Measurements on Nb2F5 (Im-3m) find a volume of 13.08 Å³/atom (diffraction).
Q: What does r2SCAN give for Nb₂F₅ (space group Im3̄m, no. 229)?
A: The volume is 13.1 Å³ per atom.

In experiments on ZrSiSe (P4/nmm), the volume is 18.30 Å³/atom (diffraction).
Task: estimate the r2SCAN+rVV10 result for ZrSiSe (space group I4/mmm, no. 139).
Answer: volume 19.3 Å³ per atom

Task: estimate the r2SCAN+rVV10 result for Rh2RuS4 (space group C2/m).
Answer: volume 15.8 Å³ per atom

Task: estimate the r2SCAN result for Zn₁₈InZr₂₀N₄₀ (space group P1, no. 1).
Answer: volume 12.5 Å³ per atom

Task: estimate the r2SCAN result for Be₂GaVN₄ (space group I4̄2m, no. 121).
Answer: volume 9.3 Å³ per atom

Q: What does r2SCAN give for Cr₂GeO₆ (space group Pnma, no. 62)?
A: The volume is 10.5 Å³ per atom.

Q: What does r2SCAN give for Sc₄Hf₃Zr₂C₆N₂HF (space group R3m, no. 160)?
A: The volume is 12.2 Å³ per atom.

Task: estimate the r2SCAN result for K₃Ir₉In₃Sn₈ (space group R32, no. 155).
Answer: volume 24.1 Å³ per atom

Task: estimate the r2SCAN result for YbIrGa (space group Pnma, no. 62).
Answer: volume 18.6 Å³ per atom

Q: What does r2SCAN give for CsZnPH₄Br₄ (space group P2₁/c, no. 14)?
A: The volume is 24.5 Å³ per atom.

Task: estimate the r2SCAN result for NbIrSn (space group F4̄3m, no. 216) (spin-restricted).
Answer: volume 19.9 Å³ per atom

In experiments on NbSe2 (P63/mmc), the volume is 21.44 Å³/atom (diffraction).
Q: What does r2SCAN+rVV10 give for 2H-NbSe₂ (spin-restricted)?
A: The volume is 21.9 Å³ per atom.